crystal; space group; case; experiment; functional; remark; result
tetragonal CdHgZnTe3; I4mm, No. 107; at p = 1 GPa; -; r²SCAN; -; "cell length a 4.196 Å; length of lattice vector c 17.97 Å; D_calc 7.993 g/cc; average nearest-neighbor distance 2.909 Å; average Cd-site bond length (6 nearest neighbors) 2.986 Å"
Rh2CoCuAl4; R-3m; -; -; r²SCAN; -; DOS within ~0.2 eV of E_F 0.485 states/eV per atom
monoclinic MgSiN2; Cm, No. 8; constrained to the MgGeN2 lattice; -; TPSS; -; conduction-band effective mass 0.28 mₑ
trigonal RbAgSiF6; P312, No. 149; -; -; r²SCAN; without LO-TO splitting; highest optical phonon frequency at Γ 714 cm⁻¹
monoclinic In3BAs4; Cm, No. 8; -; -; AM05; -; average volume per atom 24.1 Å³ per atom
zinc blende Si0.5Ge0.5; -; -; -; PBEsol; -; average volume per atom 21.5 Å³ per atom
tetragonal LiNaAl2Se4; I-42m, No. 121; -; -; PET-MAD-S 1.6 (machine-learned potential); -; lowest optical phonon frequency at Γ (imaginary shown as negative) 79.51 cm⁻¹
R-Nb2O5; -; -; Nb2O5 (phase not stated): band gap 3.4 eV (approximate); HSE06; -; calculated bandgap 3.80 eV
rhombohedral BaVCl6; R-3, No. 148; uud spin arrangement; -; HSE06; -; net magnetization 0.04 μB per atom
hexagonal InGaS3; P6_1, No. 169; uniaxial strain ∥ [0001]: -1.5%; unstrained InGaS3 (P61): band gap 2.73 eV (imaging spectroscopic ellipsometry); HSE12s; -; calculated bandgap 3.32 eV
rhombohedral Sc4Ag2LiAl; R-3m, No. 166; -; -; MS-PBEl; doubtful: it includes the strain energy of another functional's geometry; ΔE_f -0.26 eV/atom
orthorhombic InGaPSb; P222_1, No. 17; (001) plane strained biaxially by +3%, remaining dimensions unchanged; -; vdW-DF-C09; -; calculated bandgap 0.00 eV
thortveitite-type Sc2Ge2O7; -; at p = 3 GPa; -; HSE06; -; calculated bandgap 6.50 eV
RbGaP; C2/m; -; -; r²SCAN; -; bulk elastic modulus 30 GPa
tetragonal KInSe2; I-42d, No. 122; -; -; LDA; doubtful: it relaxed to a cell whose proportions differ from the given one's by over 8%; hole conductivity effective mass (directional harmonic mean) 0.458 mₑ
YScCTe; P63mc; on the lattice of YScCSe; -; LDA; -; DOS within ~0.2 eV of E_F 0.198 states/eV per atom
cubic Mg4Ti4FeRu3Ni4; P-43m, No. 215; -; -; PET-OMat-S (machine-learned potential); -; bulk elastic modulus 140 GPa
monoclinic Ba2GeSe4; P2_1/m, No. 11; biaxially strained by +1% in the (100) plane; Ba2GeSe4 (P21/m): a = 6.996, b = 7.094, c = 9.174 Å (diffraction structure determination, on the paper's own axes); r²SCAN; -; "cell length a 7.032 Å; cell length b 7.211 Å; length of lattice vector c 9.293 Å; D_calc 4.949 g/cc; average nearest-neighbor distance 2.620 Å; shortest Ge nearest-neighbour distance 2.346 Å"
tetragonal Cs2N3Br; P4/mbm, No. 127; -; -; SevenNet-0 (machine-learned potential); -; "G_H 6.20 GPa; aggregate Young's modulus Y (VRH) 15.68 GPa; elastic tensor component C11 20.65 GPa; elastic tensor component C12 8.27 GPa; elastic tensor component C13 5.30 GPa; elastic tensor component C33 20.78 GPa"
cubic TiMnCoGa; F-43m, No. 216; -; -; LDA; -; "Voigt-Reuss-Hill Poisson ratio ν_VRH 0.297; polycrystalline longitudinal elastic wave velocity v_l 6.673 km/s; shear sound speed (polycrystalline) 3.586 km/s; θ_D from the mean sound velocity 523.9 K"
tetragonal Gd2MoO2; I4/mmm, No. 139; uniaxial strain ∥ [001]: -1%; -; HSE06; -; highest spin moment of any atom 6.864 μ_B
orthorhombic Cu5RuAl6; Cmmm, No. 65; -; -; r²SCAN; -; average volume per atom 13.0 Å³ per atom
orthorhombic CaPdMn; Imma, No. 74; -; -; SevenNet-0 (machine-learned potential); not the ground state; ΔE_f -0.22 eV/atom
cubic BaCuZn3; Pm-3m, No. 221; -; -; PBEsol; -; "DOS within ~0.2 eV of E_F 0.617 states/eV per atom; G_H 28.19 GPa; aggregate Young's modulus Y (VRH) 71.92 GPa; elastic tensor component C11 134.9 GPa; elastic tensor component C12 12.62 GPa; elastic tensor component C44 15.79 GPa"
orthorhombic ZrPtSb; Pnma, No. 62; -; -; PBEsol; -; calculated bandgap 0.00 eV
hexagonal MgZrSe2; P6_3/mmc, No. 194; -; -; SOGGA11; -; "G_H 49.58 GPa; aggregate Young's modulus Y (VRH) 125.0 GPa; elastic tensor component C11 138.4 GPa; elastic tensor component C12 48.67 GPa; elastic tensor component C13 63.54 GPa"
NbAu; P4/mmm; -; -; HSE06; -; calculated bandgap 0.00 eV
monoclinic Ti3CoBi; P2_1/m, No. 11; -; -; r²SCAN; -; ΔE_f -0.21 eV/atom
MgTe; F-43m; -; -; MGGAC; -; hole conductivity effective mass (directional harmonic mean) 0.544 mₑ
rhombohedral Cd4Be3S6Se; R3m, No. 160; -; -; PET-OMat-S+D3(BJ) (machine-learned potential); -; bulk elastic modulus 65 GPa
monoclinic PdPt2BiTe; P2_1/m, No. 11; -; -; HSE06; doubtful: it includes the strain energy of another functional's geometry; ΔE_f -0.32 eV/atom
orthorhombic Ir7Pt; Fmm2, No. 42; uniaxial strain ∥ [001]: +3%; -; r²SCAN; -; "DOS within ~0.2 eV of E_F 1.321 states/eV per atom; strain energy per atom 17.14 meV atom⁻¹; σ (uniaxial, tension positive) 11.92 GPa"